Calculated properties

According to DFT-PBEsol, Hf2CO [R-3m] (remark: without LO-TO splitting) has an ω_max(Γ) of 674 1/cm.
At the DFT-PBEsol level, O3-NaTiO2 [R-3m] (remark: without LO-TO splitting) shows an ω_max(Γ) of 595 1/cm.
According to DFT-PBEsol, TiNbCu2 [Pmmm] (in the unit cell of TiMoCu2) has a D(E) averaged from about 0.2 eV below to about 0.2 eV above E_F of 0.843 states/eV per atom, a Fermi velocity averaged over the Fermi surface of 4.197 10⁵ m/s, a direction-averaged Drude plasma frequency of 6.572 eV and a ρ × λ (directional average) of 6.445 10⁻¹⁶ Ω m².
In the lab, Ga0.5In0.5P (alloy, F-43m) shows a band gap of 1.9 eV (298 K, direct, random alloy (disordered Ga/In)). At the HSE06@PBE level, CuAu-ordered InGaP2 [P-4m2] shows a computed bandgap of 1.8 eV.
At the DFT-PBEsol level, Sr2AsBr [R-3m] shows a long-wavelength refractive index n_∞ averaged over polarisation directions of 2.469.
When unstrained CdF2 (Fm-3m) is measured, the highest zone-centre phonon is 315 cm⁻¹ (300 K, Raman scattering). At the PBEsol+D3 level, fluorite CdF2 [Fm-3m] (on the lattice of CaF2) (remark: without LO-TO splitting) shows an ω_max(Γ) of 305 1/cm.
According to DFT (LDA), SrIr2 [Fd-3m] (+1.5% biaxial strain in the (001) plane) has a D(E) averaged from about 0.2 eV below to about 0.2 eV above E_F of 1.076 states/eV per atom.
In experiments on Sc3SnC (Pm-3m), a = 4.516 Å (cubic antiperovskite). At the DFT-PBEsol level, Sc3SnC [Pm-3m] shows a crystal density of 4.890 g cm⁻³, a mean nearest-neighbor separation of 2.428 Å, a cell parameter a of 4.484 Å and a mean Sn-site bond distance (CN = 12) of 3.171 Å.
According to DFT-PBEsol, TaWN [P3m1] has an electron-phonon resistivity at 300 K of 35 μΩ cm.
When ZrC (cubic, Fm-3m) at ambient pressure is measured, the density is 6.73 g/cm³ (293 K). When ZrC (fcc, Fm-3m) at ambient pressure is measured, a = 4.693 Å. According to DFT-PBEsol, rock-salt zirconium(IV) carbide [Fm-3m] (at 6 GPa) has a cell parameter a of 4.634 Å, a crystal density of 6.891 g cm⁻³, a mean nearest-neighbor separation of 2.317 Å, a shortest C nearest-neighbour distance of 2.317 Å, a maximum distance from C to its first-shell neighbors of 2.317 Å and a volumetric strain of -2.390 %.
Measurements on NaH (Fm-3m) find a volume of 14.53 Å³/atom (diffraction). According to PBEsol+D3, NaH [Fm-3m] has a volume of 13 Å³ per atom.
According to PET-OMAD-S (machine-learned potential), AuCu3-type YIn3 (remark: without LO-TO splitting) has an ω_max(Γ) of 163 1/cm.